Computed values

[DFT-PBEsol] Bi5Pb (P-62m): volume = 30.1 Å³/atom
[CHGNet 0.3.0 (machine-learned potential)] beta-Sn (I41/amd), -3% biaxial strain in the (001) plane: volume = 29.7 Å³/atom; vs measured: unstrained Sn (I41/amd): volume 27.06 Å³/atom (298 K, diffraction)
[PBE0] InAl2Sc3N6 (C2/m), (001) plane strained biaxially by +1.5%: computed smallest direct gap = 2.697 eV
[GFN1-xTB (tight binding)] Ru3TiO8 (Immm): volume = 10.3 Å³/atom
[HSE06@PBE] Al2Ga3InN6 (Cm), (001) biaxial strain, ε_∥ = +2%, ε_⊥ = 0: computed smallest direct gap = 2.669 eV
[DFT-PBE] Pt3TeO6 (R3): volume = 13.6 Å³/atom
[DFT-PBEsol] TlMo3Te3 (P63/m), (10-10) plane strained biaxially by -0.5%: volume = 24.9 Å³/atom; vs measured: unstrained TlMo3Te3 (P63/m): volume 25.20 Å³/atom (diffraction)
[vdW-DF-C09] ordered InSe0.5S0.5 (P-6m2), (0001) plane strained biaxially by +1%: volume = 27.9 Å³/atom
[revTPSS] GeSiCSn (Pmm2): density of states within about 0.2 eV of the Fermi level = 0.278 states/eV per atom
[optB88-vdW] Ta2NbCN2 (Cm), Cm order with 56% unlike pairs (remark: doubtful: it includes the strain energy of another functional's geometry): energy relative to the Pm order = -1.403 meV/atom
[PET-OMat-S (machine-learned potential)] Ni3Pd3FeMn (P-4m2): elastic constant C44 = 95.19 GPa, Poisson's ratio (Hill average) = 0.310, longitudinal speed of sound in a polycrystal = 5.143 km/s, transverse speed of sound in a polycrystal = 2.696 km/s, elastic Debye temperature = 380.8 K
[vdW-DF-cx] InBiO3 (C2/m): hole mass (harmonic mean over directions) = 0.943 m_e
[DFT-r2SCAN] PtNiPdFe (P4/mmm), (001) biaxial strain, ε_∥ = +2.4%, ε_⊥ = 0: density of states within about 0.2 eV of the Fermi level = 0.591 states/eV per atom, spin polarisation near the Fermi level = -47.92 %, largest spin moment on one atom = 3.379 μB
[DFT-PBEsol] NbBiO4 (P-4m2): hole mass (harmonic mean over directions) = 0.754 m_e
[DFT-PBE] LiAuTe (Fddd), +3% uniaxial strain along [010]: volume = 27.1 Å³/atom
[MACE-MPA-0 (machine-learned potential)] ZrGeSiO6 (P2): volume = 18.7 Å³/atom